In5GaP6 (space group P31m); DFT-LDA; hole mass (harmonic mean over directions) 0.133 m_e
Ge4SSe2Te (space group C2/m); HSE06 hybrid DFT (remark: doubtful); hole mass (harmonic mean over directions) 0.047 m_e
In2P2S2Te5Se (space group P1); r2SCAN meta-GGA; hole mass (harmonic mean over directions) 0.654 m_e; highest zone-centre vibration of the computed cell 517.9 cm⁻¹; energy of mixing from InPSSe3 and InPSTe3 in the P1 structure 5.522 meV/atom
CuInCl4 (space group I-4); GGA-PBEsol (remark: doubtful); hole mass (harmonic mean over directions) 3.425 m_e
InGeO3 (space group P-31m); GGA-PBEsol; hole mass (harmonic mean over directions) 0.805 m_e; shear modulus (Hill average) 43.39 GPa; Young's modulus (Hill average) 114.8 GPa; elastic constant C11 207.0 GPa; elastic constant C12 84.60 GPa; elastic constant C13 67.77 GPa
GaAl2PSb2 (space group Imm2); r2SCAN meta-GGA; hole mass (harmonic mean over directions) 0.193 m_e
Pb5Ge2S5Se2 (space group R3m); r2SCAN meta-GGA; hole mass (harmonic mean over directions) 0.186 m_e
ScAlN2 (space group R-3m); SCAN; hole mass (harmonic mean over directions) 0.461 m_e
NbCoSi (space group F-43m); DFT-LDA; hole mass (harmonic mean over directions) 0.539 m_e
NaLa2RuO6 (space group C2/m); GGA-PBEsol (remark: not the ground state); hole mass (harmonic mean over directions) 2.137 m_e; shear modulus (Hill average) 28.83 GPa; Young's modulus (Hill average) 78.97 GPa; largest spin moment on one atom 1.640 μB; Poisson's ratio (Hill average) 0.369; longitudinal speed of sound in a polycrystal 4.686 km/s [observed: NaLa2RuO6 (monoclinic double perovskite, P21/c): ordered moment 1.87 μB (for Ru, 4 K, neutron powder diffraction)]
Sc4InYN6 (space group C2/m); r2SCAN meta-GGA; hole mass (harmonic mean over directions) 0.488 m_e
AgAlGeS4 (space group I-4); r2SCAN meta-GGA; hole mass (harmonic mean over directions) 1.236 m_e; highest zone-centre vibration of the computed cell 445.6 cm⁻¹
ScSbO3 (space group R3m); HLE17; hole mass (harmonic mean over directions) 2.086 m_e
NaRhSSe (space group R3m); GGA-PBEsol; hole mass (harmonic mean over directions) 1.446 m_e; shear modulus (Hill average) 25.37 GPa; Young's modulus (Hill average) 67.30 GPa; elastic constant C11 132.2 GPa; elastic constant C12 49.45 GPa
SrMgTi2SnO8 (space group Cm); r2SCAN meta-GGA; hole mass (harmonic mean over directions) 2.300 m_e
CsMg2Cd2P3 (space group P4mm); SCAN; hole mass (harmonic mean over directions) 0.629 m_e
SrTaNO2 (space group P4mm); GGA-PBEsol; hole mass (harmonic mean over directions) 0.474 m_e; shear modulus (Hill average) 91.38 GPa; Young's modulus (Hill average) 229.9 GPa; elastic constant C11 381.4 GPa; elastic constant C12 99.01 GPa
LiHTe (space group Ama2); GGA-PBEsol; hole mass (harmonic mean over directions) 0.566 m_e
CaAlAsO (space group P63mc); MS-PBEl; hole mass (harmonic mean over directions) 0.340 m_e
NaGeP (space group P63mc); GGA-PBEsol; hole mass (harmonic mean over directions) 0.434 m_e; shear modulus (Hill average) 27.98 GPa; Young's modulus (Hill average) 68.92 GPa; elastic constant C11 109.1 GPa; elastic constant C12 23.49 GPa
Li2SiTe3 (space group Cc); DFT-LDA; hole mass (harmonic mean over directions) 0.448 m_e
ordered NaBr0.25Cl0.75 (space group Amm2); r2SCAN meta-GGA (remark: doubtful); hole mass (harmonic mean over directions) 2.625 m_e
HgSb2Se2Cl2 (space group C2/m); r2SCAN meta-GGA (remark: doubtful); hole mass (harmonic mean over directions) 0.423 m_e
MgZrIrTl (space group F-43m); DFT-LDA; hole mass (harmonic mean over directions) 0.492 m_e; shear modulus (Hill average) 36.55 GPa; Young's modulus (Hill average) 101.3 GPa; elastic constant C11 159.7 GPa; elastic constant C12 142.2 GPa
Ba2O8I3Br (space group C2); GGA-PBEsol; hole mass (harmonic mean over directions) 1.203 m_e; highest zone-centre vibration of the computed cell 724.6 cm⁻¹
Au2CuVTe4 (space group P-42m); OFR2; hole mass (harmonic mean over directions) 0.308 m_e
Ba3Hf2S7 (space group I4/mmm); r2SCAN meta-GGA; hole mass (harmonic mean over directions) 0.822 m_e
Li2MgGeS2Se2 (space group C2); HSE06 hybrid DFT (remark: doubtful); hole mass (harmonic mean over directions) 0.732 m_e
RbMgH2F (space group P4/mmm); r2SCAN meta-GGA; hole mass (harmonic mean over directions) 0.687 m_e
HgPb2I2Cl2 (space group Cm); r2SCAN meta-GGA; hole mass (harmonic mean over directions) 0.601 m_e; highest zone-centre vibration of the computed cell 181.9 cm⁻¹
BaSr5SSe3Te2 (space group Cm); r2SCAN meta-GGA; hole mass (harmonic mean over directions) 0.485 m_e; highest zone-centre vibration of the computed cell 192.7 cm⁻¹; energy of mixing from Ba6SSe3Te2 and Sr6SSe3Te2 in the C2/m structure 1.568 meV/atom
MgZrIrIn (space group F-43m); MS2; hole mass (harmonic mean over directions) 0.561 m_e